At the r2SCAN meta-GGA level, Y$_{3}$Zn (#123) shows a calculated energy gap of 0.0 eV.
At the PET-OMAD-S (machine-learned potential) level, ScPd$_{2}$Ga$_{2}$ (#164) shows an E$_{f}$ of -0.7 eV atom⁻¹.
According to DFT (PBEsol), InGa$_{3}$PBi$_{3}$ (#25) has a lowest Γ-point phonon frequency excluding acoustic modes (imaginary reported as negative) of 17.92 cm^-1.
According to r2SCAN meta-GGA, SrAgBi (#109) (at 1 gigapascals) has a volumetric strain of -2.300 %.
According to rVV10, BiInSe$_{3}$ (#160) has an average volume per atom of 28 Å³ per atom.
At the TPSS level, CuScTe$_{2}$ (#160) shows a harmonic mean of the directional hole effective masses of 0.574 m_0.
According to rev-vdW-DF2, LaPtSb (#156) has an average volume per atom of 25 Å³ per atom.
According to HSE06+D3, SiH$_{3}$Br (#36) (at 4 gigapascals) has a lowest Γ-point phonon frequency excluding acoustic modes (imaginary reported as negative) of 56.64 cm^-1.
According to r2SCAN meta-GGA, La4BiAsSb2 (P2/m) has a mass density of 6.551 g/cm3, an average nearest-neighbor distance of 3.217 Å, an a-axis length of 7.957 Å, a unit-cell parameter b of 4.591 Å, a unit cell dimension c of 7.969 Å and a β (conventional cell) of 109.4 degrees.
At the PET-OMat-S (machine-learned potential) level, Ta$_{2}$RuRh (#225) (remark: doubtful: the cell is unstable against strain in DFT) shows an elastic constant C$_{11}$ of 109.1 GPa, an elastic constant C$_{12}$ of 281.6 GPa and an elastic constant C$_{44}$ of 41.58 GPa.
At the r2SCAN meta-GGA level, YLuGe2O7 (C2) shows a static refractive index n(0) averaged over directions of 1.822.
At the HSE06 hybrid DFT level, Ca3SeC3 (Cmmm) shows a calculated energy gap of 1.0 eV.
According to r2SCAN meta-GGA, ZrAl2Si (I-4m2) has a basal-plane resistivity scaling figure of merit (ρ$_{0λ}$) of 30.20 10⁻¹⁶ Ω m² and a ρλ along the c-axis of 45.68 10⁻¹⁶ Ω m².
At the HSE03+SOC level, Ba2Mg3Ag (R-3m) shows a DOS within ~0.2 eV of E$_{F}$ of 0.848 states/eV per atom.
At the AM05 level, ZnPt$_{2}$In (#25) ((010) plane strained biaxially by +1%) shows a lowest Γ-point phonon frequency excluding acoustic modes (imaginary reported as negative) of 48.17 cm^-1.
According to r2SCAN meta-GGA, CrGa$_{2}$S$_{4}$ (#164) has a calculated energy gap of 0.0 eV.
At the HSE06 hybrid DFT level, cubic CaGeO$_{3}$ perovskite shows an average volume per atom of 10 Å³ per atom. As measured, CaGeO3 (Pnma) has a volume of 10.32 Å³/atom (diffraction).
According to LDA+SOC, Y$_{2}$CuPd (#225) has a DOS within ~0.2 eV of E$_{F}$ of 0.709 states/eV per atom and an average electron speed at the Fermi level of 5.058 10⁵ m/s.
According to DFT (PBEsol), AgPd (#141) has a DOS within ~0.2 eV of E$_{F}$ of 0.383 states/eV per atom, a free-carrier plasma energy averaged over all directions of 4.668 eV, an intraband plasma frequency ω$_{p}$ (E ∥ ab) of 4.812 eV, a Drude ħω_p (c-axis component) of 4.367 eV, a directionally averaged resistivity–mean free path product of 17.28 10⁻¹⁶ Ω m² and a basal-plane resistivity scaling figure of merit (ρ$_{0λ}$) of 16.77 10⁻¹⁶ Ω m².
At the SG4 level, AgCuAl (#9) (remark: doubtful: it includes the strain energy of another functional's geometry) shows an E$_{f}$ of -0.1 eV atom⁻¹.
According to PET-OMat-S (machine-learned potential), MgNi2Cu3 (P6/mmm) has an average volume per atom of 13 Å³ per atom.
At the HISS level, Zr3S2Se4 (P-3m1) (+1% biaxial strain in the (0001) plane) shows a calculated minimum direct band gap of 1.919 eV.
According to DFT (PBEsol), Mn$_{2}$GaSi (#65) has an a-axis length of 3.736 Å, a unit-cell parameter b of 3.740 Å, a unit cell dimension c of 6.819 Å, a mass density of 7.239 g/cm3, an average nearest-neighbor distance of 2.485 Å and a mean bond length at the Ga site for 12-fold coordination of 2.631 Å.
According to r2SCAN meta-GGA, Mg2Cd2SeS3 (P1) has an average volume per atom of 24 Å³ per atom.